First-principles data

MACE-MPA-0+D3(BJ) (machine-learned potential) run on Ba₃O₉Ti₂Zr (space group Cmmm, no. 65), -1.5% uniaxial strain parallel to [100] finished: cell volume per atom = 14 Å³/atom
GFN1-xTB (tight binding) run on Mo₃NbS₈ (space group Pmm2, no. 25), +3% uniaxial strain parallel to [001] (remark: doubtful: it relaxed to a cell whose proportions differ from the given one's by over 8%) finished: cell volume per atom = 18 Å³/atom
PBEsol run on AgPtRu₂ (space group P3m1, no. 156), P = 8 GPa finished: cell volume per atom = 14 Å³/atom
rev-vdW-DF2 run on AlB₂N₃ (space group P-6m2, no. 187) finished: cell volume per atom = 11 Å³/atom
rev-vdW-DF2 run on MoTe₄Ti (space group P-6m2, no. 187), biaxially strained by +3% in the (0001) plane finished: cell volume per atom = 27 Å³/atom
PBEsol run on FeMnO₈Ti₄ (space group F-43m, no. 216) finished: cell volume per atom = 11 Å³/atom
PBEsol run on Al₆MoNb (space group C2/m, no. 12), P = 8 GPa finished: cell volume per atom = 14 Å³/atom
PBEsol run on HfN₇V₂Zr₄ (space group Cm, no. 8) finished: cell volume per atom = 11 Å³/atom
PET-MAD-S 1.6 (machine-learned potential) run on α-Al finished: cell volume per atom = 16 Å³/atom [measured: volume = 16.41 Å³/atom (diffraction)]
PET-OMat-S (machine-learned potential) run on RuCo3Si8 (space group Cmmm) finished: cell volume per atom = 14 Å³/atom
r2SCAN run on KLaO₆Ti₂ (space group P4/mmm, no. 123) finished: cell volume per atom = 12 Å³/atom
r2SCAN run on zinc-blende Si₀.₅Ge₀.₅, biaxially strained by -1% in the (001) plane finished: cell volume per atom = 21 Å³/atom